Computed values

## RbInF4·2H2O (space group C2/c)
r2SCAN shifted to the HSE06 gap results
photon energy hν at the 1 per micron onset of direct absorption: 7.74 eV
theoretical absorption edge offset above Eg: 0.59 eV
photon energy hν at the 10 per micron onset of direct absorption: 8.16 eV
direct optical absorption coefficient α at λ = 589 nm: 0.00 per μm
photovoltaic efficiency limit of a 0.5 μm film from direct optical transitions: 0.0 %

## Ba2ZnAl (space group R3m)
r2SCAN+rVV10 results
zz component of the Zn electric-field-gradient tensor in its principal axis system: 6.46 ×10²¹ V/m²
Zn quadrupolar asymmetry parameter ηQ: 0.00
Zn NQCC (absolute value): 19.0 MHz
highest Zn NQR frequency: 5.71 MHz
zz component of the Al electric-field-gradient tensor in its principal axis system: -0.22 ×10²¹ V/m²
Al quadrupolar asymmetry parameter ηQ: 0.00

## Ag4La3O2P4 (space group I4/mmm, No. 139)
DFT (r2SCAN) results
5d orbital population per La atom (occupied states): 1.6
centre of gravity of the occupied La 5d states with respect to the Fermi energy: -3.30 eV
4f orbital population per La atom (occupied states): 0.2
centre of gravity of the occupied La 4f states with respect to the Fermi energy: -2.34 eV
4d orbital population per Ag atom (occupied states): 9.8
centre of gravity of the occupied Ag 4d states with respect to the Fermi energy: -4.94 eV

## CaInNi (space group Pnma, No. 62)
DFT (r2SCAN) results
ωp: 3.48 eV
vF,rms: 4.29 ×10⁵ m/s
resistivity–mean free path product (ρλ): 18.6 ×10⁻¹⁶ Ω m²
minimum unscreened plasma frequency: 3.26 eV
maximum plasma energy ħω_p: 3.77 eV
ρλ product along the best axis: 15.8 ×10⁻¹⁶ Ω m²

## ClSSrTl (space group R3m, No. 160)
hybrid DFT (HSE06) results
theoretical direct gap Eg^dir: 3.54 eV
bandgap calculated with spin–orbit coupling (SOC): 3.41 eV
theoretical direct band gap with SOC: 3.41 eV

## Bi2SbZr6 (space group P-62m, No. 189)
DFT (r2SCAN) results
average Bader charge of Zr: 0.90 e
average Bader charge of Bi: -1.69 e
average Bader charge of Sb: -2.04 e

## CuCrP2S6 (space group P21/c)
r2SCAN+rVV10 results
elastic tensor component C44: 9.2 GPa
elastic tensor component C55: 8.8 GPa
elastic tensor component C66: 45.3 GPa
elastic tensor component C15: 0.2 GPa
elastic tensor component C25: -1.1 GPa
elastic tensor component C35: -0.6 GPa

## Sc6Ir5Ga (space group Immm)
DFT (r2SCAN) results
Sc-3d N(EF) per eV per Sc atom: 0.093
Ir-5d N(EF) per eV per Ir atom: 0.17
Ga-4s N(EF) per eV per Ga atom: 0.066
Ga-4p N(EF) per eV per Ga atom: 0.19

## Co3FeTa2 (space group R-3m, No. 166)
DFT (r2SCAN) results
5d orbital population per Ta atom (occupied states): 4.2
centre of gravity of the occupied Ta 5d states with respect to the Fermi energy: -2.47 eV
3d orbital population per Fe atom (occupied states): 6.7
centre of gravity of the occupied Fe 3d states with respect to the Fermi energy: -3.08 eV
3d orbital population per Co atom (occupied states): 7.7
centre of gravity of the occupied Co 3d states with respect to the Fermi energy: -2.78 eV

## Ac2SeF4 (space group R-3m)
r2SCAN shifted to the HSE06 gap results
real part of the refractive index at 589 nm with the electric field perpendicular to c: 1.99
nc(589 nm): 1.98

## AsBa2GaPt6 (space group R-3m, No. 166)
DFT (r2SCAN) results
bulk elastic modulus: 114 GPa

## O9W2Y2 (space group P-1, No. 2)
DFT (r2SCAN) results
effective mass of electrons (24° from the normal to the a–c plane): 2.8 m₀
electron effective mass me* at 17° from c: 5.4 m₀
electron effective mass me* at 16° to [110]: 22 m₀

## MgNiIr (space group Imma)
DFT (r2SCAN) results
volume-specific absorption cross-section σ_abs/V of a small sphere in H₂O (400–700 nm): 16 μm²/μm³
volume-specific absorption cross-section σ_abs/V of a small sphere in H₂O (700–1350 nm): 3.4 μm²/μm³

## FeMn4Zr5 (space group P4/mmm, No. 123)
DFT (r2SCAN) results
net magnetization: 0.72 T
spin polarisation P(EF): -32 %

## Ta6Ti2W (space group P-3m1, No. 164)
DFT (r2SCAN) results
3d orbital population per Ti atom (occupied states): 2.8
centre of gravity of the occupied Ti 3d states with respect to the Fermi energy: -1.24 eV
5d orbital population per Ta atom (occupied states): 4.1
centre of gravity of the occupied Ta 5d states with respect to the Fermi energy: -1.74 eV
5d orbital population per W atom (occupied states): 5.1
centre of gravity of the occupied W 5d states with respect to the Fermi energy: -1.93 eV

## Ba3Sn5 (space group Cmcm, No. 63)
DFT (r2SCAN) results
cell volume per atom: 35.6 A^3/atom
lab value: volume = 34.51 Å³/atom (diffraction)